Comparing methods with experiment: Grüneisen parameter at 300 K

zinc-blende InAs (F-43m)
- calculated, r²SCAN+rVV10: 0.63
- calculated, GGA-PBE: 0.706
- calculated, PET-OMAD-S (machine-learned potential): 0.704
- calculated, GGA-PBEsol: 0.597
- lab: 0.57 (high-temperature value, thermal expansion)
- lab: 0.54 (298 K)

rock-salt BaO (Fm-3m)
- calculated, GGA-PBEsol: 1.882
- calculated, PET-OMAD-S (machine-learned potential): 2.071
- calculated, r²SCAN, quasi-harmonic to first order: 1.86
- calculated, r²SCAN: 1.802
- calculated, GGA-PBE: 2.126
- calculated, DFT-LDA: 1.691
- calculated, first-order quasi-harmonic phonons in HSE06 (with r²SCAN's k-mesh correction): 2.09
- lab: 1.56

Dy2O3 (Ia-3)
- calculated, r²SCAN: 1.28
- lab: 1.214 (Mn2O3 type, polycrystal, 298 K)

Ta (Im-3m)
- calculated, GGA-PBE: 1.827
- calculated, r²SCAN: 1.69
- calculated, PET-OMAD-S (machine-learned potential): 1.829
- calculated, GGA-PBEsol: 1.763
- lab: 1.75 (293 K, from expansion)
- lab: 1.64 (300 K, thermodynamic value)
- lab: 1.66 (bcc)
- lab: 1.69 (at normal volume (V/V0 = 1))

zinc-blende AlAs (F-43m)
- calculated, DFT-LDA: 0.524
- calculated, r²SCAN, quasi-harmonic to first order: 0.63
- calculated, PET-OMAD-S (machine-learned potential): 0.492
- calculated, r²SCAN+rVV10, quasi-harmonic to first order: 0.61
- calculated, GGA-PBE: 0.614
- calculated, first-order quasi-harmonic phonons in HSE06 (with r²SCAN's k-mesh correction): 0.57
- calculated, r²SCAN: 0.622
- calculated, GGA-PBEsol: 0.529
- lab: 0.66 (high-temperature value, thermal expansion)

hcp Hf (P63/mmc)
- calculated, r²SCAN: 1.14
- calculated, GGA-PBEsol: 1.149
- calculated, PET-OMAD-S (machine-learned potential): 1.167
- calculated, GGA-PBE: 1.242
- lab: 0.98
- lab: 1

normal spinel MgAl2O4
- calculated, r²SCAN: 1.15
- calculated, r²SCAN, quasi-harmonic to first order: 1.15
- calculated, a learned potential, quasi-harmonic to first order, on a structure that the potential relaxed and DFT didn't: 1.12
- lab: 1.41 (fcc, high-temperature limit, thermal expansion data)
- lab: 1.389 (spinel, single crystal, 298 K, thermodynamic, with Hill average bulk modulus)
- lab: 1.4 (spinel, high-temperature limit)

rhombohedral Bi
- calculated, PET-OMAD-S (machine-learned potential): 0.911
- calculated, r²SCAN+rVV10: 0.99
- calculated, GGA-PBEsol: 0.901
- calculated, r²SCAN+rVV10, quasi-harmonic to first order: 0.98
- lab: 1.05 (rhombohedral, 293 K)
- lab: 1.1
- lab: 1.11 (298 K)
- lab: 1.12 (from cV/beta extrapolated to 0 K)